Calculated properties

PET-MAD-S 1.6 (machine-learned potential) predicts that tetragonal ordered Hf$_{0.5}$Ti$_{0.5}$N (P4/mmm) has an average volume per atom of 10.7 Å³/atom.
DFT-LDA gives an ultrathin sheet of monoclinic GaAgBr$_{4}$ (C2/m) (1 ML) (remark: doubtful: it includes the strain energy of another functional's geometry) a formation energy per atom of -0.81 eV atom⁻¹.
AM05 predicts that orthorhombic AgPdMg$_{2}$ (Cmmm) ((110) biaxial strain, ε$_{∥}$ = +1.2%) has a density of states within about 0.4 eV of the Fermi energy of 0.354 states/eV per atom.
HSE06@PBE gives the (10-10) surface of wurtzite ZnO (P63mc) (11.2 Å film) a valence band maximum below the vacuum level of 7.24 eV. In experiments on the (10-10) surface of ZnO (P63mc), the ionisation energy is 7.82 eV ((10-10) face).
PBE+D3(BJ) gives rhombohedral WSTe (R3m) an average volume per atom of 20.6 Å³/atom.
PET-MAD-S 1.6 (machine-learned potential) gives a neutral aluminum-on-platinum antisite defect in cubic Al$_{2}$PtLi (Fm-3m) (32-atom supercell, referenced to the pure elements) an E$_{f}$ of 3.34 eV.
DFT-LDA predicts that a trigonal GeSiCSn(11-20) slab (P3m1) (film thickness 7.5 Å) (remark: doubtful: it includes the strain energy of another functional's geometry) has a surface energy σ of 1.04 J/m^2.
DFT (PBE) gives a 4H-silicon carbide(10-10) slab (P6$_{3}$mc) (hydrogen-terminated film, 10.7 Å thick) a calculated electronic band gap of 2.57 eV. In the lab, bulk SiC (4H, P63mc) shows a band gap of 3.2 eV (indirect).
r2SCAN meta-GGA gives orthorhombic GaIn$_{2}$AsSb$_{2}$ (Imm2) a formation energy per atom of -0.02 eV atom⁻¹.
rev-vdW-DF2 gives a neutral vacant sulfur site (site 3 of 3) in trigonal WNbS$_{3}$Te (P3m1) (24-atom host supercell) (remark: doubtful) a density of states within about 0.4 eV of the Fermi energy of 0.586 states/eV per atom.
r2SCAN+D3(BJ) predicts that a lonsdaleite-type tin(0001) slab (hydrogen-terminated film, 11.6 Å thick) (remark: doubtful: it includes the strain energy of another functional's geometry) has a γ (relative to bulk and molecular H$_{2}$) of 0.443 J/m^2.
DFT (PBE) gives a rhombohedral ordered Na$_{0.5}$Li$_{0.5}$Cl(11-20) slab (R-3m) (film thickness 11.3 Å) a valence band maximum below the vacuum level of 6.45 eV.
PBE+D3(BJ) predicts that 1T-platinum diselenide has a cell parameter a of 3.773 Å, a c-axis lattice parameter of 4.806 Å, a crystal density of 9.894 g/cm3, an average nearest-neighbor distance of 2.526 Å and an average interlayer spacing of 4.806 Å. In experiments on PtSe2 (P-3m1), a = 3.728, c = 5.081 Å (1T) and the density is 9.53 g/cm³.
r2SCAN+D3(BJ) gives a neutral molybdenum-on-tungsten antisite defect in trigonal ordered W$_{0.5}$Mo$_{0.5}$S$_{1.5}$Te$_{0.5}$ (P3m1) (24-atom host supercell) a mean radial displacement of the defect's first coordination shell (positive outward) of 0.004 Å and a largest host-atom relaxation distance of 0.008 Å.
PBE+D3 predicts that monoclinic ordered In$_{0.2}$Ga$_{0.4}$Al$_{0.4}$As (Cm) (remark: doubtful: it includes the strain energy of another functional's geometry) has a formation energy per atom of -0.38 eV atom⁻¹.
HSE06@PBE predicts that the (11-20) face of hexagonal Li$_{3}$N (lithium nitride) (P6/mmm) (film thickness 12.6 Å) has a calculated electronic band gap of 1.64 eV. Measurements on bulk Li3N (hexagonal alpha-Li3N, P6/mmm) find a band gap of 2.18 eV (single crystal, optical measurement).
DFT (PBEsol) gives antimony on the silicon site in 3R-calcium disilicide (doped with 3.12% antimony and biaxially strained by -1.2% in the (0001) plane) a density of states within about 0.4 eV of the Fermi energy of 0.260 states/eV per atom.
DFT (PBE) predicts that a cubic zinc sulfide(110) slab (film thickness 17.1 Å) has an E$_{vac}$ − E$_{CBM}$ of 3.63 eV. Measurements on the (110) surface of ZnS (F-43m) find an electron affinity of 3.8 eV ((110) face, photoemission ionisation energy minus band gap).
DFT (PBEsol) gives the (100) face of orthorhombic HfO$_{2}$ (hafnium oxide) (Pca2$_{1}$) (film thickness 5.2 Å) a calculated electronic band gap of 3.99 eV. In experiments on bulk HfO2 (phase not stated), the band gap is 5.68 eV (approximate value).
MACE-MPA-0 (machine-learned potential) predicts that a tetragonal ordered SrHf$_{0.5}$Zr$_{0.5}$O$_{3}$(100) slab (I4/m) (film thickness 8.6 Å) has a surface energy σ of 1.13 J/m^2.
DFT (PBE) gives indium on the zinc site (next to 4 S) in trigonal ordered Cd$_{0.5}$Zn$_{0.5}$S$_{0.5}$Se$_{0.5}$ (P3m1) (x_In = 25%) a calculated HOMO-LUMO gap of 0.000 eV.
MS2 predicts that boron on the beryllium site in hexagonal BeNaAs (P6$_{3}$/mmc) (on 1 of 8 sublattice sites) has a total magnetic moment per cell of 0.979 μ_B and a highest spin magnetic moment among all atomic sites of 0.242 μ_B.
DFT (PBEsol) predicts that Si substituting for P in NaSnP (Cmc21) (under +1% of biaxial strain in the (10-10) plane (on the ordered crystal's own axes), 1 in 8) (remark: doubtful: it includes the strain energy of another functional's geometry) has a ΔE$_{sub}$ of 1.52 eV.
PET-OMat-S (machine-learned potential) gives the (010) surface of Mn2PAs (Pmc21) (5.9 Å film) a surface energy σ of 1.76 J/m^2.